LiAg3TiSeS3 in R3m, #160 by DFT-r2SCAN (remark: doubtful: two programs disagree under PBEsol) → static dielectric constant 19.3
TiCoNiAl in Pmmm by DFT-PBEsol → a 2.829 angstrom, cell parameter along the b axis 4.076 angstrom, cell length c 4.218 angstrom, mass per unit volume 6.571 g/cm^3, mean nearest-neighbour distance 2.481 angstrom
CuIn4 in Pm-3m, #221 by LAK (remark: doubtful: it includes the strain energy of another functional's geometry) → ΔEf 0.14 eV atom⁻¹
BeS in Fm-3m, #225 by RPA@r2SCAN → ΔEf -0.78 eV atom⁻¹; vs measured: BeS (F-43m): formation enthalpy -56.1 kcal/mol (298 K)
In2MnZnF6 in Fm-3m, #225, biaxially strained by -2% in the (110) plane by MACE-MPA-0 (machine-learned potential) → strain energy 4.317 meV atom⁻¹, average in-plane stress (σxx + σyy)/2 (tensile > 0) -2.276 GPa
TaTiZnGa in I-4m2, #119 by DFT-HSE06 → DOS within ~0.2 eV of EF 0.463 states/eV per atom, average Fermi velocity 5.302 10⁵ m/s, VRH shear modulus G 75.07 GPa, modulus of elasticity (Hill average) 192.3 GPa, C11 201.2 GPa, C12 131.3 GPa
CaGeO3 perovskite in Pnma, #62 by PET-MAD-S 1.6 (machine-learned potential) → volume per atom 10.4 A^3/atom; vs measured: volume 10.32 Å³/atom (diffraction)
NaCl-type CaSe, uniaxial strain ∥ [111]: +1.5% by PET-OMat-S (machine-learned potential) → volume per atom 26.8 A^3/atom
Ga5N4 in R-3m, #166 by rVV10 (remark: without LO-TO splitting) → highest Γ-point phonon frequency 552 cm-1
Cd3ZnO4 in Pm, +1.8% shear strain between [001] and [010] by SOGGA11-X → theoretical direct gap Eg,dir 3.185 eV; vs measured: unstrained Cd3ZnO4 (alloy, Fm-3m): optical gap 2.8 eV
LiMnSb in P4/nmm, #129 by MACE-MPA-0 (machine-learned potential) (remark: not the ground state) → ΔEf -0.14 eV atom⁻¹
WNi4 in I4/m by vdW-DF3-opt1 → volume per atom 11.3 A^3/atom; vs measured: volume 11.67 Å³/atom (diffraction)
Hf3ZrN4 in Cmmm by MACE-MPA-0 (machine-learned potential) → VRH shear modulus G 129.3 GPa, modulus of elasticity (Hill average) 334.8 GPa, ν (Hill average) 0.295, longitudinal wave speed cL in a polycrystal 6.083 km/s, transverse elastic wave velocity in the polycrystal 3.280 km/s, ΘD (elastic) 478.9 K
Zn3Cu in I4/mmm, #139 by DFT-HSE06 → DOS within ~0.2 eV of EF 0.204 states/eV per atom, average Fermi velocity 13.53 10⁵ m/s
ordered Sn1.25Si0.75Pb in P3m1, #156 by SCAN+rVV10 → volume per atom 32.2 A^3/atom
Mg3ZnS3Te in R3m, #160, lattice parameters set to Cd3ZnS3Te values by PET-MAD-S 1.6 (machine-learned potential) → lowest Γ-point phonon frequency excluding acoustic modes (imaginary reported as negative) 90.28 cm-1